1. NiCoGeSi (001) surface (P2$_1$), 13.6 Å film: PBEsol workfunction 4.57 eV
2. AlB2-type ZrB2 (P6/mmm), (11-20) surface, 4.7 Å film: PBEsol workfunction 4.05 eV [experiment: ZrB2 (P6/mmm): work function = 3.67 eV (extrapolated to 0 K; increases linearly with temperature, thermionic emission)]
3. Sc3AlIn2N6 (C2/m), (100) surface, 4.7 Å film: LDA workfunction 4.17 eV
4. TiZrC2 (P4/mmm), (110) surface, 6.8 Å film: r2SCAN+D3(BJ)-ATM workfunction 3.92 eV
5. β-tin-type InSb (100) surface (I-4m2), 8.7 Å film: LDA workfunction 4.56 eV [experiment: InSb (zinc blende, F-43m): work function = 4.77 eV]
6. rock-salt NbC (110) surface (Fm-3m), 6.3 Å film: r2SCAN workfunction 3.90 eV [experiment: NbC (Fm-3m): work function = 3.8 eV]
7. RuMnLaSi$_2$ (100) surface (I-4m2), 6.1 Å film: PBEsol workfunction 3.88 eV
8. SnCdAs$_2$ (11-20) surface (R-3m), 8.0 Å film: PBEsol workfunction 4.68 eV
9. monoclinic CoGe (100) surface, 11.6 Å film: PBE workfunction 4.45 eV
10. FeNi, (110) slab, about 10 Å thick: PBE workfunction 4.64 eV
11. Ni3Te2 (P21/m), (100) surface, 12.2 Å film: WC workfunction 4.29 eV
12. PtSc$_2$Li (110) surface (Fm-3m), 9.2 Å film: r2SCAN workfunction 3.78 eV
13. Sn$_2$GeTe$_3$Se$_3$, free-standing 2D crystal: PBE+D3(BJ) (remark: doubtful) workfunction 5.16 eV
14. PdHf$_2$ (100) surface (I4/mmm), 9.8 Å film: r2SCAN+D3(BJ) workfunction 3.69 eV
15. FeB-type TiSi (Pnma), (100) surface, 16.3 Å film: LDA workfunction 3.19 eV
16. GeS, substitutional antimony impurity at the germanium site in a sheet, 12.5% Sb: HSE03 (remark: doubtful) workfunction 3.28 eV
17. InAg (100) surface (C2/m), 7.2 Å film: PBE workfunction 4.14 eV
18. Fe (111) surface (Fm-3m), 5.9 Å film: LDA (remark: doubtful) workfunction 5.53 eV [experiment: Fe (Im-3m): work function = 4.81 eV ((111) face)]
19. TaGe$_2$ (001) surface (Fddd), 11.1 Å film: PBE workfunction 4.30 eV
20. O1-CoO$_2$, free-standing 2D crystal, 3 layers: LDA workfunction 8.02 eV
21. Au9HgSn2 (C2), (100) surface, 4.4 Å film: r2SCAN workfunction 4.70 eV
22. NbTaCN (010) surface (Pmm2), 11.0 Å film: r2SCAN workfunction 3.35 eV
23. GeSSe (P3m1), free-standing 2D crystal, 2 layers: PBE+D3 (remark: doubtful) workfunction 5.92 eV
24. ordered CrP$_{0.5}$As$_{0.5}$ (100) surface (Pmn2$_1$), 7.8 Å film: PBE (remark: doubtful) workfunction 4.25 eV
25. CuNi$_2$Ru$_2$ (001) surface (C2/m), 16.1 Å film: PBEsol workfunction 5.06 eV
26. NiCu2 (Fm-3m), (111) surface, 12.7 Å film: PBE workfunction 5.04 eV
27. NiCoI$_4$ (C2/m), free-standing 2D crystal, 1 layer: rev-vdW-DF2 workfunction 5.01 eV
28. Co$_2$BaAs$_2$ (101) surface (I4/mmm), 3.7 Å film: r2SCAN+rVV10 (remark: doubtful) workfunction 4.05 eV
29. TiH$_2$, (111) slab, about 10 Å thick, with F for the outermost H: PBEsol workfunction 4.10 eV
30. PtNi2Cu2Al5 (P3m1), (11-20) surface, 7.9 Å film: PBE workfunction 4.38 eV
31. Al$_4$RuMo (100) surface (Cmmm), 9.1 Å film: PBE workfunction 4.34 eV
32. TiMoC2 (R-3m), (11-20) surface, 9.1 Å film: r2SCAN workfunction 3.98 eV